Formula  Space group  measured  Functional  Cell volume per atom [Å³/atom]
calcite-type MgCO₃  -  volume = 9.31 Å³/atom (diffraction)  r2SCAN+U  9
FeNiAs₄  P2/m  -  r²SCAN  16
MgCd7Se8  F-43m  -  r2SCAN+rVV10  28
NbIrGe  Pnma  volume = 15.52 Å³/atom (diffraction)  r²SCAN  16
CaSn₂As₂  R3̄m  -  vdW-DF-cx  26
TlDyCl₄  C2/c  -  r2SCAN+rVV10  32
La₃InTe₆  Cmc2₁  -  r²SCAN  37
Ni₁₄AlSi  P4/mmm  -  r²SCAN  11
anti-CdCl2-type Y₂C  -  volume = 22.71 Å³/atom (diffraction)  optB86b-vdW  22
MgSn₂O₃  Cmcm  -  r2SCAN+rVV10  16
GdNiAl₂  Cmcm  -  r²SCAN  18
orthorhombic CaZrO₃  Pnma  volume = 12.87 Å³/atom (diffraction)  r2SCANh  13
Li₄Ta₃NbO₁₂  R3  -  r²SCAN  11
CaAu₂O₄  I4₁/amd  CaAu2O4 (I41/a): volume = 12.86 Å³/atom (diffraction)  r2SCAN+U  17
AlAsO₃  R3̄  -  HSE06  14
wurtzite GeC  -  -  r2SCAN+rVV10  12